Computed values

YFe$_2$GeSi [No. 107], biaxially strained by +0.75% in the (001) plane
functional: HSE06 hybrid DFT
remark: doubtful: the run may have ended in a false, metastable or unconverged electronic or spin state
net magnetic moment: 0.5 μB/atom

Al5As3Sb2 [Imm2]
functional: WC
hole mass (harmonic mean over directions): 0.306 m_e

K$_2$Li$_4$BiSb [No. 25]
functional: r2SCAN+SOC
calculated band gap: 0.8 eV

Pb$_2$AlTaO$_6$ [No. 25]
functional: DFT (PBEsol)
lattice constant a: 3.943 Å
lattice constant b: 7.814 Å
lattice constant c: 3.945 Å
density: 9.815 g/cm³
mean distance to the nearest neighbour: 2.071 Å

Ni$_3$Zn$_3$Al [No. 166]
functional: HSE06 hybrid DFT
formation energy: -0.3 eV/atom

Ta4Ti3 [P6/mmm]
functional: SevenNet-l3i5 (machine-learned potential)
bulk modulus: 170 GPa

Pt6SnSb [Fm-3m]
functional: DFT (PBEsol)
lowest optical phonon at the zone centre (negative if imaginary): -49.57 cm⁻¹

BaAs [No. 189]
functional: DFT (PBEsol)
formation energy: -1.1 eV/atom

InZn$_2$Sn [No. 225]
functional: WC
volume: 21 Å³/atom

GeBi$_2$Te$_4$ [No. 166], lattice fixed to that of SnBi$_2$Te$_4$
functional: r2SCAN+rVV10
calculated band gap: 0.9 eV
observed: unstrained GeBi2Te4 (R-3m): band gap 0.2 eV

MgScCu [I4mm]
functional: DFT-LDA
density of states within about 0.2 eV of the Fermi level: 0.805 states/eV per atom
mean Fermi velocity: 4.175 10⁵ m/s

TiCr$_3$ [No. 71]
functional: TM
density of states within about 0.2 eV of the Fermi level: 0.856 states/eV per atom
mean Fermi velocity: 3.366 10⁵ m/s

Ta$_4$CN$_3$ [No. 35]
functional: PET-OMat-S (machine-learned potential)
remark: without LO-TO splitting
highest zone-center phonon frequency: 664 cm-1

ordered Mo$_{0.25}$W$_{0.75}$Se$_3$ [No. 148]
functional: HSE06 hybrid DFT
calculated band gap: 0.0 eV

BaPt2As [I-42d]
functional: r2SCAN+SOC
formation energy: -0.9 eV/atom

L10 MnPd [P4/mmm], -1.5% uniaxial strain along [110]
functional: TM
volume: 14 Å³/atom
observed: unstrained MnPd (P4/mmm): volume 14.84 Å³/atom (diffraction)